Computed values

strontium iridium tin antimonide (Sr2Ir4SnSb3) (P-4m2, No. 115) was studied in rev-vdW-DF2, where its density of states within about 0.4 eV of the Fermi level equals 0.573 states/eV per atom.
Experimentally, WV2O6 (P42/mnm) has an ordered moment of 0.9 μB (for V, neutron powder diffraction). Within MS-B86bl, tungsten vanadium oxide (WV2O6) (P42/mnm, No. 136) is found to have a density of states within about 0.4 eV of the Fermi level of 0.335 states/eV per atom, a spin polarisation near the Fermi level of 86.70 % and a largest spin moment on one atom of 1.701 μB.
The (10-10) surface of MgNi2In (P63/mmc) (7.4 Å film) was studied in LDA, where its work function equals 4.41 eV.
Within HISS, the Ti-Bi compound TiBi4 (C2/c, No. 15) is found to have a density of states within about 0.2 eV of the Fermi level of 0.466 states/eV per atom.
Within r²SCAN, calcium copper phosphide (CaCuP2) (Cmcm, No. 63) is found to have a density of states within about 0.2 eV of the Fermi level of 0.245 states/eV per atom.
Ca3MgNb2N6 (P1) was studied in HSE (remark: doubtful: it includes the strain energy of another functional's geometry), where its formation energy equals -1.22 eV per atom.
A (110)-oriented surface of Hf-Zn compound Hf5Zn3 (P4/mmm, No. 123) (11.3 Å thick film) was studied in HSE, where its density of states within about 0.2 eV of the Fermi level equals 0.631 states/eV per atom.
A (100)-oriented surface of Sr-Hf-Ir-Al compound SrHfIr2Al (I-4m2, No. 119) (4.2 Å thick film) was studied in HSE, where its work function equals 3.22 eV.
Within HSEsol, InTl2Hg3Y3Mg3 (Imm2, No. 44) is found to have a calculated band gap of 0.00 eV.
the Ru-Co-Ni-Ag compound RuCo3NiAg3 (P1, No. 1) was studied in GGA-PBEsol, where its mean distance from Ni to its 12 nearest neighbours equals 2.588 Å.
When GaTe (C2/m) is measured, the band gap is 1.66 eV (layered, 300 K). monoclinic GaTe (C2/m, No. 12) was studied in rVV10, where its calculated widest gap near the Fermi level equals 0.509 eV and its calculated gap between filled and empty levels equals 0.509 eV.
A (11-20)-oriented surface of magnesium yttrium nickel silicide (MgYNi2Si2) (P-3m1, No. 164) (6.0 Å thick film) was studied in HSE, where its calculated band gap equals 0.00 eV.
Within PET-MAD-S 1.6 (machine-learned potential), a (100)-oriented surface of ordered Cd0.4Zn0.6S (C2, No. 5) (4.4 Å thick film) is found to have a surface energy of 0.79 J/m².
Within r²SCAN, the (11-20) surface of Sc2PAs (R-3m) (7.5 Å film) is found to have a surface energy of 1.52 J/m².
Within rVV10, Ca2HFBr2 (P-4m2, No. 115) is found to have a volume of 20.0 Å³ per atom.
A (100)-oriented surface of Cu-Zn-Al compound Cu4Zn4Al (I4/mmm, No. 139) (7.8 Å thick film) was studied in MS-PBEl (remark: doubtful: it includes the strain energy of another functional's geometry), where its surface energy equals 1.35 J/m².
An indium atom occupying a silicon lattice site (InSi) in chalcopyrite MgSiAs2 (I-42d, No. 122) (1-in-16 replacement) was studied in rMS-RPBEl (remark: doubtful: it includes the strain energy of another functional's geometry), where its substitution energy equals 0.92 eV.
titanium niobium molybdenum selenide (Ti2NbMoSe8) (Cm, No. 8) was studied in r²SCAN (remark: doubtful: the cells may be in different spin or electronic states, so their differences needn't come from the stated change), where its density of states within about 0.4 eV of the Fermi level equals 0.458 states/eV per atom and its largest spin moment on one atom equals 0.455 μB.
Neutral antisite gold on the gallium sublattice (AuGa) (site 1 of 2) in Sc-Au-Ga compound Sc4AuGa3 (P4/mmm, No. 123) (32-atom simulation cell) was studied in r²SCAN+rVV10, where its density of states within about 0.4 eV of the Fermi level equals 0.593 states/eV per atom.
Within MS1, cesium magnesium bromide (Cs2MgBr4) (I4/mmm, No. 139) is found to have a formation energy of -1.85 eV per atom.
ordered In0.2Al0.8Sb (I-4, No. 82) was studied in PET-OMat-S (machine-learned potential), where its bulk modulus equals 46 GPa.
Within vdW-DF-cx, a phosphorus atom occupying an oxygen lattice site (P_O) (next to 2 Ti and 1 V) in tungsten titanium vanadium oxide (WTi2VO8) (Cmmm, No. 65) (1-in-16 replacement) (remark: not the ground state; doubtful: it includes the strain energy of another functional's geometry) is found to have a substitution energy of 6.89 eV.
Within HISS, a (100)-oriented surface of Ta-V-Ga compound TaV4Ga3 (Immm, No. 71) (8.5 Å thick film) is found to have a density of states within about 0.2 eV of the Fermi level of 0.415 states/eV per atom.
Within GGA-PBEsol, a neutral Ag-on-Li antisite in LiIr2AgO6 (R3) (40-atom cell) is found to have a mean outward shift of the defect site's first shell of neighbours of 0.153 Å and a largest shift of a host atom of 0.153 Å.
A neutral vacancy on the phosphorus sublattice (VP) (site 8 of 8) in indium gallium aluminum phosphide (InGa3Al4P8) (R3m, No. 160) (48-atom simulation cell) was studied in HSE, where its calculated gap between filled and empty levels equals 0.026 eV and its largest spin moment on one atom equals 0.111 μB.
A (100)-oriented surface of ruthenium chromium oxide (RuCrO4) (Cmmm, No. 65) (12.6 Å thick film) was studied in GGA-PBEsol (remark: doubtful), where its net magnetic moment equals 0.19 μB per atom.
V2Cu3Au (Pm) was studied in PET-OMat-S (machine-learned potential) (remark: doubtful), where its energy of mixing from VAu2 and VCu2 in the Cmcm structure equals -6.498 meV/atom.
Within HSE, Al2Cu2STe3 (C2, No. 5) is found to have a calculated widest gap near the Fermi level of 2.061 eV and a calculated gap between filled and empty levels of 2.061 eV.
A (100)-oriented surface of ordered ZnS0.6Se0.4 (Imm2, No. 44) (7.7 Å thick film) was studied in sX-LDA, where its electron affinity equals 3.63 eV.
A gallium atom occupying a tin lattice site (GaSn) in SnMgPAs (I212121, No. 24) (1-in-8 replacement) was studied in r²SCAN, where its substitution energy equals 0.42 eV.
Within GGA-PBEsol, strontium calcium ruthenium oxide (SrCaRu2O6) (Amm2, No. 38) is found to have a density of states within about 0.4 eV of the Fermi level of 0.667 states/eV per atom.
Within r²SCANh, thallium mercury niobium sulfide (Tl5HgNb2S8) (I-4m2, No. 119) (two solute atoms far from each other) (remark: doubtful: it includes the strain energy of another functional's geometry) is found to have an interaction energy of the pair (negative for attraction) of -0.681 eV.